crystal, space group, system, measured, theory, remark, result
ZnSnSe2, Pm, -, -, BLYP, -, lowest zone-centre optic mode frequency (negative when imaginary) 58.81 cm-1
ScGe2SbSe5, P3m1, -, -, rVV10, -, formation energy from the elements -0.6 eV atom⁻¹
Cu2ZrP2, P-3m1, -1.2% uniaxial deformation along [0001], -, DFT-PBEsol, doubtful, "σ (uniaxial, tension positive) -2.040 GPa"
SnGe2O6, C2, +2% biaxial strain in the (010) plane, -, DFT-PBE, -, effective mass of electrons 0.43 m_0
Mg3Cd3SeTe5, P3m1, "(10-10) plane strained biaxially by +3.6%, remaining dimensions unchanged", -, DFT (r2SCAN), -, average nearest-neighbour interatomic distance 2.811 Å; shortest Cd–neighbor distance in the first coordination shell 2.775 Å; maximum first-shell bond length around cadmium 2.919 Å
BaPbV2Se6, P-6m2, -, -, DFT-PBE, -, net magnetization 0.2 μB/atom
W5Mo2, C2/m, "(010) plane strained biaxially by -2.4%, remaining dimensions unchanged", -, DFT-PBE, -, average nearest-neighbour interatomic distance 2.684 Å; shortest Mo–neighbor distance in the first coordination shell 2.681 Å; maximum first-shell bond length around molybdenum 2.729 Å
KCuZrS3, Cmcm, +2% (100) biaxial strain, -, DFT-PBE, -, energy relative to the unstrained structure 5.001 meV per atom; average of the two in-plane principal stresses (tension taken as positive) 1.844 GPa
Ti4AgCu3, Amm2, +2% biaxial strain in the (001) plane, -, DFT-PBE, -, mean density of states in a window of roughly ±0.2 eV centred on EF 0.628 states/eV per atom; energy relative to the unstrained structure 6.139 meV per atom; average of the two in-plane principal stresses (tension taken as positive) 3.114 GPa
KLi4NbO5, P-1, +1.5% biaxial strain in the (001) plane, -, PET-OMAD-S+D3(BJ) (machine-learned potential), -, energy relative to the unstrained structure 2.976 meV per atom; average of the two in-plane principal stresses (tension taken as positive) 3.032 GPa
SrLaC12, P4/mmm, -, -, optB88-vdW, -, mean density of states in a window of roughly ±0.4 eV centred on EF 0.604 states/eV per atom
CuAl2O4 spinel, -, -, -, DFT-PBEsol, not the ground state, largest atomic spin magnetic moment 0.562 μB
ZrTi2N2O, I4mm, +1.5% (100) biaxial strain, -, DFT-PBEsol, -, unit-cell parameter c 13.14 Å; density 6.090 g/cm³; average nearest-neighbour interatomic distance 2.114 Å; shortest O–neighbor distance in the first coordination shell 2.161 Å; maximum first-shell bond length around oxygen 2.315 Å; lattice strain perpendicular to the (100) planes -1.213 %
Sn2ZrTiO6, P4/mmm, on the lattice of Pb2ZrTiO6, -, HSEsol, -, "calculated direct gap Eg,dir 2.164 eV"
PtSSe, -, "sheet, +2% biaxial strain in its plane", -, MS2, -, "energy relative to the unstrained structure 9.200 meV per atom; average in-plane stress σ2D (+ tensile, − compressive) 2.032 N/m"
Rb2PdF6, Fm-3m, -, -, HSE06@PBE, -, "calculated direct gap Eg,dir 4.489 eV"
rock-salt CdS, Fm-3m, -, CdS (F-43m): volume 24.81 Å³/atom (diffraction), DFT-PBE, -, volume 21 Å3/atom
NiBr2, -, free-standing 2D crystal, -, hybrid DFT (HSE06), -, calculated band-gap energy 3.4 eV
Ti4NbN5, C2/m, "+2% biaxial strain in the (010) plane, other dimensions held", -, SevenNet-l3i5 (machine-learned potential), -, energy relative to the unstrained structure 16.63 meV per atom; average of the two in-plane principal stresses (tension taken as positive) 13.02 GPa
Heusler TiFe2Sn, Fm-3m, "-1.5% biaxial strain in the (001) plane, other dimensions held", -, DFT-PBEsol, -, average nearest-neighbour interatomic distance 2.554 Å; shortest Sn–neighbor distance in the first coordination shell 2.554 Å; maximum first-shell bond length around tin 2.554 Å
VMo4, Fmmm, -1.5% uniaxial strain along [100], -, DFT-PBE, -, volume 15 Å3/atom
Ta2MoTiSi4, Pmm2, -, -, DFT-PBEsol, -, mean density of states in a window of roughly ±0.2 eV centred on EF 0.428 states/eV per atom
La7Ir3, P63mc, -, -, DFT (r2SCAN), -, formation energy from the elements -0.6 eV atom⁻¹
TiWSi4, Amm2, -, -, SevenNet-0 (machine-learned potential), without LO-TO splitting, highest-frequency Γ mode without LO–TO splitting 354 cm-1